compound, symmetry, functional, remark, result, observed
wolframite-type NiMoO4, P2/c, rMS-RPBEl, not the ground state, max. atomic spin moment ms 1.635 Bohr magnetons, "NiMoO4 (C2/m): ordered moment 1.45 μB (for Ni, 1.5 K, neutron powder diffraction)"
MoW3Ir2Cu2, C222, TM, doubtful: it includes the strain energy of another functional's geometry, excess enthalpy over a mechanical mixture of I4/mmm W2IrCu and I4/mmm Mo2IrCu -3.029 meV per atom, -